First-principles data

According to PET-OMAD-S (machine-learned potential), W4Rh (space group I4/m) (remark: without LO-TO splitting) has a highest Γ-point phonon frequency of 197 cm⁻¹.
At the r2SCAN level, YInOSe2 (space group P4/nmm) (remark: without LO-TO splitting) shows a highest Γ-point phonon frequency of 491 cm⁻¹.
According to PBEsol, ordered Sr₀.₂₅Ca₀.₇₅Sb₂ (space group Cm, no. 8) has a formation energy from the elements of -0.7 eV atom⁻¹.
According to PET-MAD-S 1.6 (machine-learned potential), MgScY₂ (space group P4/mmm, no. 123) has a lowest q = 0 optical phonon frequency ν_opt (minus sign if imaginary) of 87.44 cm⁻¹.
At the r2SCAN level, As₄Ga₃In₂P (space group I4̄m2, no. 119) shows a hole conductivity effective mass (directional harmonic mean) of 0.106 m0.
Measurements on MgP4 (P21/c) find a volume of 19.46 Å³/atom (diffraction). At the PBEsol level, MgP₄ (space group P2₁/c, no. 14) shows a volume per atom of 19 Å3/atom.
At the PET-OMAD-S (machine-learned potential) level, NbO₄Sc (space group Pnc2, no. 30) (remark: without LO-TO splitting) shows a highest Γ-point phonon frequency of 817 cm⁻¹.
At the SCAN level, C₂HfN₂Nb₃ (space group P3m1, no. 156) shows a DOS within ~0.2 eV of E_F of 0.386 states/eV per atom.
According to PET-OMat-S (machine-learned potential), AgCdScSe₃ (space group Cm, no. 8) has a volume per atom of 29 Å3/atom.
At the optB88-vdW level, PtS₂Se₂Zr (space group Pm, no. 6) (remark: doubtful: the cell and its end members may not have kept one structure) shows a mixing energy relative to PtSSe and ZrSSe in the P3m1 structure of 60.76 meV atom⁻¹.
At the PBEsol level, AlLuMgY (space group F4̄3m, no. 216) shows an elastic tensor component C44 of 65.57 GPa, a Poisson's ratio (Voigt–Reuss–Hill average) of 0.239, an isotropic aggregate V_P of 4.447 km s⁻¹, a transverse elastic wave velocity in the polycrystal of 2.605 km s⁻¹ and a Debye temperature from elastic constants of 301.2 K.
At the r2SCAN level, Sc2InGaO6 (space group P-3m1) (at 6 GPa) shows a lowest q = 0 optical phonon frequency ν_opt (minus sign if imaginary) of 72.73 cm⁻¹.